At the DD-r2SCANH level, BeB₁₂N₂ (C2/c, #15) shows an excess of the least direct gap over the band gap by DD-r2SCANH of 0.00 eV. At the r2SCAN+rVV10 level, the cubic NiAl(110)/bcc Ta(110) interface shows a work of separation of 4.33 J/m², a shortest distance across of 2.66 Å and a contact potential of -0.0782 eV. According to r2SCAN+rVV10, the cubic HfN(100)/cubic ZrC(100) interface has a work of separation of 4.48 J/m², a shortest distance across of 2.22 Å and a contact potential of -1.74 eV. At the r2SCAN with hybrid band edges level, the amorphous Si₀.₉P₀.₁O₂.₀₅–GaN interface (remark: a learned potential made the glass; this method failed a lab check: barrier for electrons) shows an electron barrier of 4.01 eV. According to r2SCAN+rVV10, the orthorhombic Ir₂Si(010)/cubic ZnS(110) interface (remark: this method failed a lab check: work of separation) has a work of separation of 1.48 J/m². At the hybrid DFT (HSE06) level, hexagonal WO₃ (P6/mmm, #191) shows a theoretical band gap of 1.75 eV. In the lab, WO3 (P6/mmm) shows a band gap of 2.81 eV (nanostructure, UV-vis diffuse reflectance). According to DFT (r2SCAN), La₃Ta₂N₆ (I4/mmm, #139) has a shear modulus of 91 GPa and a Young's modulus of 231 GPa. At the DFT (r2SCAN) level, B2 HfCo (Pm3̄m, #221) shows a theoretical band gap of 0.00 eV. At the DFT (r2SCAN) level, Ca4BiSb3 (P3m1) shows an energy of formation of -1.06 eV per atom. According to r2SCAN+rVV10 with HSE06 band edges, cubic LiBr(100) grown on cubic GaSb(100) has a valence offset (film less substrate) of -3.31 eV and a conduction offset (film less substrate) of 2.20 eV. At the r2SCAN+rVV10 level, the hexagonal TaSi₂(0001)/cubic CaS(100) interface (remark: this method failed a lab check: work of separation) shows a work of separation of 1.17 J/m². At the r2SCAN+rVV10 with HSE06 band edges level, Pm-3m FeRh(100) on F-43m CdTe(100) (remark: this method failed a lab check: a barrier's change between two metals on one substrate) shows an electron barrier of 0.154 eV and a hole barrier of 1.14 eV.